derived from DFT (r2SCAN) run on Na2Ti3O7-type lithium trititanate finished: r2SCAN mean-field band gap underlying one-shot GW = 3.55 eV
DFT (r2SCAN) run on Co₂MnSi in Imm2, #44 finished: atomic volume = 11 A^3/atom; vs lab value: Co2MnSi (Fm-3m): volume = 11.09 Å³/atom (diffraction)
DFT (r2SCAN) run on Hf₃CuSi₃ in C2/m, #12 finished: atomic volume = 16 A^3/atom
DFT (r2SCAN) run on face-centered cubic nickel(110) surface finished: E_vac − EF = 4.5 eV; vs lab value: work function = 5.04 eV (fcc, single crystal, (110) face, photoemission)
DFT (r2SCAN) run on TaBeB in P6̄m2, #187 finished: magnetic moment = 0.0 μB per atom
the RPA on formation and cohesion (on r2SCAN's orbitals) run on Heusler Ru₂FeSi finished: RPA cohesive energy = 5.85 eV atom⁻¹, ACFDT-RPA formation energy = -0.395 eV atom⁻¹
PBEsol+DMFT at 600 K with a fixed double counting, paramagnetic run on Fe₇Ni₃ in C2/m, #12 finished: DMFT bandgap Eg in the PM phase = 0.0 eV, instantaneous local moment from dynamical mean-field theory = 2.575 Bohr magnetons, long-lived local magnetic moment (DMFT) = 2.22 Bohr magnetons
DFT (r2SCAN) run on Fe4AlGe in P3m1 finished: atomic volume = 12 A^3/atom